{"compound": "CsCu2I3", "space_group": "Cmcm", "method": "HSE06", "calculated minimum direct energy gap [eV]": 3.21}
{"compound": "orthorhombic Sc2Ni2Pb", "space_group": "Cmmm", "method": "r²SCAN", "density [g/cm³]": 7.68, "atomisation energy per atom [eV atom⁻¹]": 4.53, "N(EF) [per eV per atom]": 0.62}
{"compound": "tetragonal NaAlSe2", "space_group": "I4/mcm", "method": "HSE06", "calculated band gap [eV]": 3.22}
{"compound": "RhMo(OH)6", "space_group": "R3", "method": "r2SCAN+U+rVV10", "density [g/cm³]": 4.47}
{"compound": "V5W2Re", "space_group": "P4/mmm", "method": "r²SCAN", "shear modulus μ [GPa]": 60.7, "E [GPa]": 169}
{"compound": "cubic Ti6RhTe", "space_group": "Pm-3", "method": "PBE", "calculated band gap [eV]": 0.00}
{"compound": "tetragonal magnesium indium telluride", "space_group": "I-42m", "method": "HSE06", "calculated band gap [eV]": 1.40}
{"compound": "tetragonal CsPb", "space_group": "P4_2/n", "method": "r²SCAN", "net magnetic moment μ [μ_B/atom]": 0.00}
{"compound": "Cs4AgCl3", "space_group": "Pm-3m", "method": "r2SCAN+rVV10", "E_form [eV atom⁻¹]": -1.65}
{"compound": "CsGaS2-mC16", "method": "PBE", "net magnetic moment μ [μ_B/atom]": 0.00}
{"compound": "monoclinic Zr3Nb2N6", "space_group": "C2/m", "method": "r²SCAN", "E_form [eV atom⁻¹]": -1.55}
{"compound": "monoclinic silver orthovanadate", "space_group": "C2/c", "method": "PBE", "E_form [eV atom⁻¹]": -1.12}
{"compound": "PbMn19O20", "space_group": "I4/m", "method": "r2SCAN+U", "calculated band gap [eV]": 1.49}
{"compound": "Ti3RuH8", "space_group": "Pm-3m", "method": "r²SCAN", "E_form [eV atom⁻¹]": -0.39}
{"compound": "cubic Re3Al", "space_group": "Pm-3n", "method": "PBE", "shear modulus μ [GPa]": 114, "E [GPa]": 302}
{"compound": "trigonal LiCrTe2", "space_group": "P-3m1", "method": "r²SCAN", "highest magnetic moment on any atom [Bohr magnetons]": 3.21, "magnetisation μ0M [T]": 0.00, "ferromagnetic stabilization energy relative to the lowest competing magnetic order [meV per magnetic atom]": -3, "measured": "ordered moment = 3.09 μB (for Cr, 1.8 K, neutron powder diffraction)"}
{"compound": "monoclinic BiBrF8", "space_group": "P2/c", "method": "r2SCAN+D4", "net magnetic moment μ [μ_B/atom]": 0.00}
{"compound": "orthorhombic Rh4Pb5", "space_group": "Fmmm", "method": "r²SCAN", "net magnetic moment μ [μ_B/atom]": 0.00}
{"compound": "orthorhombic cyanogen chloride", "space_group": "Pmmn", "method": "revPBE+D3", "volume per atom [Å³ per atom]": 20.6, "measured": "volume = 21.63 Å³/atom (diffraction)"}
{"compound": "rhombohedral Rh4Pt2Al7", "space_group": "R-3m", "method": "PBEsol, Reuss's bound at 300 K", "PBEsol-calculated K_Reuss at 300 K [GPa]": 182}
{"compound": "orthorhombic CeFe2Ni2Si", "space_group": "Cmmm", "method": "r²SCAN", "volume per atom [Å³ per atom]": 14.3}
{"compound": "ZnTe", "space_group": "P-3m1", "method": "r2SCAN+rVV10", "density [g/cm³]": 5.67, "atomisation energy per atom [eV atom⁻¹]": 2.52, "measured": "ZnTe (F-43m): cohesive energy = 106.3 kcal/mol; ZnTe (cubic, F-43m): density = 5.636 g/cm³ (single crystal, 298 K)"}
{"compound": "antifluorite dicalcium silicide", "system": "compare: structure", "method": "LDA", "volume V calculated within the local density approximation (LDA) [Å³ per atom]": 28.62, "LDA-calculated formation enthalpy ΔHf at 0 K [eV atom⁻¹]": -0.491, "measured": "Ca2Si (Pnma): formation enthalpy = -168 kJ/mol, or -0.5804 eV/atom (powder, 298 K, Knudsen effusion mass spectrometry and microbalance)"}
{"compound": "monoclinic C2NS2Br3", "space_group": "P2_1/m", "method": "r2SCAN+D4", "net magnetic moment μ [μ_B/atom]": 0.00}